PET-MAD-S 1.6 (machine-learned potential) predicts that TaW2Mo3 [I4/mmm] has an average volume per atom of 16.2 Å³ per atom. HSE06 gives InGaO3 [P61] (under uniaxial strain of -2% in the [0001] direction) a lattice parameter along the a axis of 6.087 Å, a lattice parameter c of 14.91 Å, a ρ_calc of 4.843 g/cc, an average nearest-neighbor distance ⟨dNN⟩ of 1.880 Å, a shortest O–neighbor distance in the first coordination shell of 1.818 Å and a distance from O to its farthest first-shell neighbor of 1.889 Å. LDA gives ZrHf2SeS5 [Cm] (remark: doubtful: it includes the strain energy of another functional's geometry) an enthalpy of formation of -1.63 eV atom⁻¹. vdW-DF3-opt2 gives Ca2PbI6 [P-31m] a Voigt–Reuss–Hill shear modulus of 7.49 GPa, an E_VRH of 19.09 GPa, an elastic stiffness constant C11 of 30.48 GPa, an elastic stiffness constant C12 of 8.88 GPa and an elastic stiffness constant C13 of 8.13 GPa. PBEsol gives TiCo2Sn [P4/mmm] ((001) biaxial strain, ε = +1%) a minimum optical phonon frequency ω_min at the Γ point (imaginary modes negative) of 135.1 cm-1. PET-OMat-S (machine-learned potential) gives ScWB2 [Amm2] an average volume per atom of 11.5 Å³ per atom. PBEsol predicts that KTlCa2Br6 [R3] (at the lattice parameters of KTlPb2Br6) has an absorption edge at α = 10 μm⁻¹ of 4.403 eV, a reflectivity at 589 nm of 10.42 %, an index of refraction at 589 nm of 1.954, an extinction coefficient κ (λ = 589 nm) of 0.000, an index of refraction at 193 nm of 1.624 and an extinction coefficient κ (λ = 193 nm) of 1.075. LDA gives Zr2WReS8 [Pmm2] a D(E) averaged from about 0.4 eV below to about 0.4 eV above EF of 0.427 states/eV per atom. PBEsol predicts that Fe5Pt4Pd [Pmmm] has a magnetic moment of 1.62 μB/atom. PBEsol predicts that Cs2SnCl3Br [I4mm] has a bulk modulus of 18 GPa. SevenNet-l3i5 (machine-learned potential) gives AgCu2SnSe4 [I-42m] an enthalpy of formation of -0.25 eV atom⁻¹. HSE06+D3 gives CFN [I4mm] (at 4 GPa) a calculated Eg^dir of 8.145 eV. SOGGA gives V3FeAl2C2 [P3m1] ((0001) biaxial strain, ε = -2%) a D(E) averaged from about 0.2 eV below to about 0.2 eV above EF of 0.507 states/eV per atom, a spin polarisation near the Fermi level of -17.65 % and a largest single-site spin moment (m_max) of 1.476 μ_B. PBEsol+SOC gives TiCu2Al [Fm-3m] a D(E) averaged from about 0.2 eV below to about 0.2 eV above EF of 0.433 states/eV per atom and a Fermi velocity averaged over the Fermi surface of 4.857 10⁵ m/s. HSEsol gives FeCo2Ni9 [P4/mmm] a D(E) averaged from about 0.4 eV below to about 0.4 eV above EF of 0.291 states/eV per atom, a spin polarisation near the Fermi level of -24.29 % and a largest single-site spin moment (m_max) of 3.456 μ_B. PBEsol+DMFT predicts that Y2Ru2O7 pyrochlore (under uniaxial strain of -1.5% in the [001] direction, other dimensions fixed) has a maximum long-time d-shell magnetic moment in the paramagnetic phase of 1.655 μ_B and a highest instantaneous on-site magnetic moment of the d electrons of 2.064 μ_B. LDA predicts that Pt5Cd [Cmmm] has a calculated bandgap of 0.00 eV. SCAN gives an isolated sheet of ZrSe3 a VBM depth below vacuum of 5.68 eV. r2SCAN gives La9Mn2Sn3 [P-3m1] a ρ_calc of 6.721 g/cc, an average nearest-neighbor distance ⟨dNN⟩ of 2.824 Å, a lattice parameter along the a axis of 7.360 Å, a lattice parameter c of 9.039 Å and an average of the 6 shortest interatomic distances from the Mn site of 2.595 Å. PET-OMat-S (machine-learned potential) gives hexagonal delafossite YCuO2 ((0001) biaxial strain, ε = -4.5%) an average volume per atom of 14.6 Å³ per atom. MACE-MPA-0 (machine-learned potential) predicts that Sc5GeSeS4 [C2/m] ((010) biaxial strain, ε = +2.4%) has a total energy per atom referenced to zero strain of 11.00 meV per atom and a mean in-plane stress (negative in compression) of 3.410 GPa. r2SCAN predicts that Au6In2Ge [C2/m] has a D(E) averaged from about 0.2 eV below to about 0.2 eV above EF of 0.282 states/eV per atom. r2SCAN gives HfCr4Ga3 [P4/mmm] (remark: without LO-TO splitting) a maximum zone-center phonon frequency (no LO-TO splitting) of 247 cm-1. r2SCAN predicts that PbBeZn2Te4 [P3m1] has a reciprocal of the direction-averaged inverse hole effective mass of 0.351 m_0 and a median optical transition energy of 4.284 eV. PBE0 predicts that Cu2MnSiSSe3 [Cm] (at the lattice parameters of Cu2CdSiSSe3) has a calculated bandgap of 2.54 eV. WC predicts that NiFe [P42/mmc] (initially P42/mmc) has a calculated bandgap of 0.00 eV. PBEsol gives ZrRuSi [Pnma] an average volume per atom of 15.8 Å³ per atom. In experiments on ZrRuSi (P-62m), the volume is 15.78 Å³/atom (diffraction). PBEsol predicts that Ta5Nb4 [Fmmm] has an average volume per atom of 17.6 Å³ per atom. mTASK gives Mo2WIn3O12 [C2/m] (on the lattice of Mo2WAl3O12) a calculated bandgap of 0.00 eV. HSE06 gives ordered WMn2Ge0.5Si0.5 [P4/mmm] an enthalpy of formation of 0.69 eV atom⁻¹. PBEsol gives Ga5Bi2AsSb2 [I-4m2] a D(E) averaged from about 0.2 eV below to about 0.2 eV above EF of 0.048 states/eV per atom. GW (G0W0@r2SCAN) predicts that Pb3Si3N8 [P-6] (+1.6% biaxial strain in the (0001) plane) has a calculated bandgap of 0.87 eV.